DFT results

We ran PBEsol on Al2AsPO8 (I-4) and found that its V/N is 16.0 Å³/atom.

When AgSbTeSe (I-4m2) is calculated with PBEsol, the V/N is 24.9 Å³/atom.

We ran PBE on NbVO5 (P2/m) and found that its V/N is 16.1 Å³/atom.

When rock-salt HfN (Fm-3m) is calculated with PBEsol, the V/N is 11.4 Å³/atom. As measured, it has a volume of 11.53 Å³/atom (diffraction).

We ran PBEsol+D3 on AuLaO2 (R-3m) and found that its V/N is 18.9 Å³/atom.

We ran PET-MAD-S 1.6+D3(BJ) (machine-learned potential) on Al4As3P (P-43m) and found that its V/N is 22.0 Å³/atom.

When NiIrSi4 (R-3m) is calculated with PBEsol, the V/N is 14.2 Å³/atom.

When C11b PdZr2 is calculated with PBEsol, the V/N is 19.4 Å³/atom. Measurements on it find a volume of 19.87 Å³/atom (diffraction).

When Ga3AlSb4 (P-43m) is calculated with PBE, the V/N is 30.1 Å³/atom.

We ran PBE on Ga2Zn3GeO8 (Cm) and found that its V/N is 11.2 Å³/atom.

When ferrous selenide (P4/nmm) is calculated with rev-vdW-DF2 (remark: doubtful), the V/N is 18.2 Å³/atom. Experiment gives FeSe (P4/nmm) a volume of 19.68 Å³/atom (293 K, diffraction).

When La2Zn6PbSi3 (P-6m2) is calculated with PBEsol, the V/N is 19.0 Å³/atom.